Computed values

Formula; Symmetry; Case; Theory; Remark; Computed VBM–CBM gap [eV]; observed
NaLiCrO4; Cmcm; +4.5% [001]/[100] shear strain; HSE06 hybrid DFT; -; 3.96; -
CdI2-type HfSe2; -; -; HSE06@PBE; -; 1.04; band gap 1.1 eV
zircon (ZrSiO4); -; under uniaxial strain of -4.5% in the [110] direction, other dimensions fixed; DFT (PBEsol); -; 4.73; unstrained ZrSiO4 (body-centred tetragonal, I41/amd): band gap 6.5 eV (approximate)
Cd2ZnS2Se; I-4m2; -; PBE0@PBE; -; 2.72; -
MnPC; Pmm2; constrained to the RePC lattice; DFT (PBEsol); -; 0.00; -
CoPtCu2; Cmmm; on the lattice of CoNiCu2; DFT (PBE); -; 0.00; -
VNb2TaC4; R3m; -; optB88-vdW; -; 0.00; -
ZnSnO2; P4mm; -; HSE06@PBE; -; 2.17; -
Mo2SeTe3; P-6m2; -1% biaxial strain in the (0001) plane; r2SCAN meta-GGA; -; 0.40; -
Sr2CaWO6; Fm-3m; pressurized to 4 GPa; vdW-DF-cx; -; 2.77; Sr2CaWO6 (double perovskite, P21/c) at ambient pressure: band gap 3.51 eV (powder, optical gap quoted from earlier work)
Sr2ZrRuO6; P4/mmm; pressurized to 2 GPa; DFT (PBE); -; 0.00; -
MgAg2; C2/c; -; DFT (PBE); -; 0.00; -
MoO3-II; P2_1/m; -; GW (G0W0@PBE); -; 3.14; MoO3 (Pnma): band gap 2.8 eV (powder, diffuse reflectance)
Li8PtO6; R-3; pressurized to 5 GPa; DFT (PBEsol); -; 2.30; -
Nb2Ru3Ag; R-3m; constrained to the Nb2Co3Ag lattice; DFT (PBE); -; 0.00; -
GaTe; R3m; -; DFT (PBE); doubtful: the gap is so narrow that the bands may be crossed or inverted; 0.11; GaTe (monoclinic, C2/m): band gap 1.7 eV
gamma-Nb4N3; I4/mmm; ε_biax = -3.6% in the (001) plane; DFT (PBEsol); -; 0.00; unstrained Nb4N3 (tetragonal, I4/mmm): band gap 0 eV (a metal, no gap)
HfZr2CrN4; C2/m; -; SCAN; -; 0.00; -
NaLaTi2O6; Pmm2; pressurized to 7.5 GPa; DFT-LDA; -; 2.01; -
GaGe2SbTe5; P3m1; -; DFT-LDA; -; 0.00; -
L10 ZnPd; P4/mmm; on the lattice of FePd; r2SCAN meta-GGA; -; 0.00; -
2H-SiC; P63mc; -2.25% uniaxial strain along [11-20], other dimensions held; HSE06@PBE; -; 2.96; unstrained SiC (2H, P63mc): band gap 3.3 eV (298 K, indirect, approximate)
cubic Rb2S; -; -; HSE06@PBE; -; 2.86; -
Ge2TiSiN4; I-4; -; DFT (PBEsol); -; 0.00; -
Pb3ZrNb2O9; P4mm; under uniaxial strain of +1.6% in the [001] direction, other dimensions fixed; DFT (PBE); -; 0.00; -
wurtzite ZnSe; P6_3mc; -; HSE06@PBE; -; 2.40; band gap 2.8 eV (wurtzite)
BaAl2HfO6; P4/mmm; -; HSE06@PBE; -; 3.83; -
CaEuTi2O6; I-42m; -; DFT-LDA; -; 0.00; -
Ga4B3P7; Cm; +1.5% [001] uniaxial strain; HSE06@PBE; -; 1.38; -
CdMg3Te4; Cm; -; PBE0@PBE; -; 3.29; CdMg3Te4 (alloy, F-43m): band gap 2.8 eV (film)
Co6ZrSiGe5; P6mm; pressurized to 10 GPa; DFT (PBEsol); -; 0.00; -
CdZnS2; R3m; -; HSE06@PBE; -; 2.23; -